Computed values

compound	symmetry	system	theory	remark	result	measured
Ba3Y4O9	R3	La substituting for Y (site 2 of 4), 1 in 8	HSE06	-	calculated largest spacing between adjacent energy levels near the Fermi level 4.773 eV; calculated HOMO-LUMO energy gap ΔE_HL 4.773 eV	undoped Ba3Y4O9 (R3): band gap = 5.59 eV (powder, diffuse reflectance)
Mn₂Cl₂BrI	Cm	-	rVV10	-	calculated largest spacing between adjacent energy levels near the Fermi level 1.017 eV; calculated HOMO-LUMO energy gap ΔE_HL 1.017 eV	-
TaMnBa₄O₈	Cmmm	-	B1WC	-	calculated largest spacing between adjacent energy levels near the Fermi level 2.214 eV; calculated HOMO-LUMO energy gap ΔE_HL 2.214 eV; largest local magnetic moment (spin contribution) 3.722 μ_B	-
TlGdSe₂	R3̄m	-	r2SCAN	-	calculated largest spacing between adjacent energy levels near the Fermi level 1.296 eV; calculated HOMO-LUMO energy gap ΔE_HL 1.296 eV	-
K2NiF4-type Ca₂SiO₄	I4/mmm	Ir-on-Ca substitution, sublattice concentration 1/10	HSE06	-	calculated largest spacing between adjacent energy levels near the Fermi level 3.344 eV; calculated HOMO-LUMO energy gap ΔE_HL 3.344 eV; total spin moment per cell 1 μ_B; largest local magnetic moment (spin contribution) 0.836 μ_B	-
zincblende AlSb	-	-	SCAN0	-	calculated largest spacing between adjacent energy levels near the Fermi level 2.525 eV; calculated HOMO-LUMO energy gap ΔE_HL 2.525 eV	band gap = 1.62 eV (300 K)
CsBC₄N₄	C2/c	Ge-on-B substitution, sublattice concentration 1/4	LDA	-	calculated largest spacing between adjacent energy levels near the Fermi level 4.478 eV; calculated HOMO-LUMO energy gap ΔE_HL 0.304 eV	-
In2AlPAs2	P1	Zn substituting for Al (next to 4 As), 1 in 4	HSE06	-	calculated largest spacing between adjacent energy levels near the Fermi level 1.194 eV; calculated HOMO-LUMO energy gap ΔE_HL 0.000 eV	-
Cd₈SSe₂Te₅	Pmm2	neutral Cd vacancy (next to 2 Se and 2 Te), cell size N_atoms = 32	HSE06	doubtful: the moment doesn't fit the electron count, so bands are partly filled on this k-mesh	calculated largest spacing between adjacent energy levels near the Fermi level 0.869 eV; calculated HOMO-LUMO energy gap ΔE_HL 0.000 eV; total spin moment per cell 1.5 μ_B; largest local magnetic moment (spin contribution) 0.399 μ_B	-
HCuTlSeO5	P21/m	Al substituting for Tl, 1 in 4	HSE06	not the ground state; doubtful	calculated largest spacing between adjacent energy levels near the Fermi level 1.377 eV	-
GaIn₅P₅As	Pmm2	neutral native P interstitial, cell size N_atoms = 24	PBEsol	-	calculated largest spacing between adjacent energy levels near the Fermi level 0.390 eV; calculated HOMO-LUMO energy gap ΔE_HL 0.000 eV	-
HfFeZn4	F-43m	-	r2SCAN+rVV10	doubtful: a missing or small moment may come from starting with too little spin, or none	calculated largest spacing between adjacent energy levels near the Fermi level 0.546 eV; calculated HOMO-LUMO energy gap ΔE_HL 0.546 eV	-
Zn₈SeTe₇	P3m1	neutral interstitial H, cell size N_atoms = 48	r2SCAN0	-	calculated largest spacing between adjacent energy levels near the Fermi level 2.553 eV; calculated HOMO-LUMO energy gap ΔE_HL 0.000 eV	-
MnHfAs2O8	I-4m2	neutral As vacancy (site 2 of 2), 36-atom cell	DSH	not the ground state; doubtful	calculated largest spacing between adjacent energy levels near the Fermi level 2.044 eV; calculated HOMO-LUMO energy gap ΔE_HL 2.044 eV; total spin moment per cell 10 μ_B; largest local magnetic moment (spin contribution) 4.496 μ_B	-
chalcopyrite CdSiAs₂	-	Nb-on-Cd substitution, sublattice concentration 1/10	HSE06	-	calculated largest spacing between adjacent energy levels near the Fermi level 0.481 eV; calculated HOMO-LUMO energy gap ΔE_HL 0.481 eV; total spin moment per cell 1 μ_B; largest local magnetic moment (spin contribution) 0.651 μ_B	undoped CdSiAs2 (I-42d): band gap = 1.6 eV
Sn₂KI₅	Fmmm	Al-on-Sn substitution, sublattice concentration 1/8	PBEsol	doubtful	calculated largest spacing between adjacent energy levels near the Fermi level 0.540 eV	-
BSiPN4	R3	-	r2SCAN	-	calculated largest spacing between adjacent energy levels near the Fermi level 4.797 eV; calculated HOMO-LUMO energy gap ΔE_HL 4.797 eV	-
PbK₂O₂	P1̄	-	DD-r2SCANH	-	calculated largest spacing between adjacent energy levels near the Fermi level 3.857 eV; calculated HOMO-LUMO energy gap ΔE_HL 3.857 eV	-
Zn₇CdSeTe₇	P1	-	HISS	-	calculated largest spacing between adjacent energy levels near the Fermi level 2.175 eV; calculated HOMO-LUMO energy gap ΔE_HL 2.175 eV	-
InMg₂SbN₄	Pmn2₁	Au-on-Mg substitution, sublattice concentration 1/8	sX-LDA	doubtful	calculated largest spacing between adjacent energy levels near the Fermi level 0.852 eV	-
CdCN2	R-3m	Pt substituting for Cd, 1 in 16	r2SCAN	-	calculated largest spacing between adjacent energy levels near the Fermi level 1.265 eV; calculated HOMO-LUMO energy gap ΔE_HL 1.265 eV	-
Zn₄RbP₃	R3̄m	Te-on-P substitution (4-fold site), sublattice concentration 1/12	MS-PBEl	-	calculated largest spacing between adjacent energy levels near the Fermi level 0.321 eV; calculated HOMO-LUMO energy gap ΔE_HL 0.000 eV	-
HfAt4	P-1	neutral At vacancy (1-fold site), 30-atom cell	r2SCAN+D3(BJ)	-	calculated largest spacing between adjacent energy levels near the Fermi level 0.883 eV; calculated HOMO-LUMO energy gap ΔE_HL 0.883 eV	-
Cs₂AsTe₃	P2₁/c	neutral As vacancy, cell size N_atoms = 24	HSE06	-	calculated largest spacing between adjacent energy levels near the Fermi level 0.756 eV; calculated HOMO-LUMO energy gap ΔE_HL 0.721 eV; total spin moment per cell 1 μ_B; largest local magnetic moment (spin contribution) 0.190 μ_B	-
stannite SnZnAg₂S₄	-	Mg-on-Sn substitution, sublattice concentration 1/4	HSE06	-	calculated largest spacing between adjacent energy levels near the Fermi level 0.908 eV; calculated HOMO-LUMO energy gap ΔE_HL 0.000 eV; largest local magnetic moment (spin contribution) 0.166 μ_B	-
BaSiF₆	Fm3̄m	neutral F vacancy, cell size N_atoms = 32	HSE06	-	calculated largest spacing between adjacent energy levels near the Fermi level 5.758 eV; calculated HOMO-LUMO energy gap ΔE_HL 2.241 eV; total spin moment per cell 1 μ_B; largest local magnetic moment (spin contribution) 0.091 μ_B	-
α-Bi₈K₂Se₁₃	-	I-on-Se substitution (site 4 of 7), sublattice concentration 1/26	vdW-DF3-opt1	-	calculated largest spacing between adjacent energy levels near the Fermi level 0.734 eV; calculated HOMO-LUMO energy gap ΔE_HL 0.000 eV	undoped Bi8K2Se13 (phase not stated): band gap = 0.76 eV
beta-GaSe	-	vanadium-on-Ga substitution, sublattice concentration 1/16	PBEsol	-	calculated largest spacing between adjacent energy levels near the Fermi level 0.372 eV; calculated HOMO-LUMO energy gap ΔE_HL 0.372 eV	undoped GaSe (P63/mmc): band gap = 2.0 eV
Pt₂SnS₂Se₄	Cm	neutral Sn antisite on the Pt site (next to 6 Se), cell size N_atoms = 36	HSEsol	-	calculated largest spacing between adjacent energy levels near the Fermi level 1.081 eV; calculated HOMO-LUMO energy gap ΔE_HL 1.081 eV	-
wolframite-type MoNiO₄	-	Si-on-Mo substitution, sublattice concentration 1/4	HSEsol	not the ground state	calculated largest spacing between adjacent energy levels near the Fermi level 1.037 eV; calculated HOMO-LUMO energy gap ΔE_HL 0.717 eV; total spin moment per cell 6 μ_B; largest local magnetic moment (spin contribution) 1.687 μ_B	undoped MoNiO4 (P2/c): band gap = 1.7 eV (polycrystal, 295 K, optical reflectance edge)
Mn₆Ca₃S₂I₁₆	C2/m	two dopants in close proximity	rVV10	doubtful	calculated largest spacing between adjacent energy levels near the Fermi level 0.348 eV	-
YKSiS₄	P2₁	Ba-on-Y substitution, sublattice concentration 1/4	HSE06	-	calculated largest spacing between adjacent energy levels near the Fermi level 3.544 eV; calculated HOMO-LUMO energy gap ΔE_HL 0.000 eV	-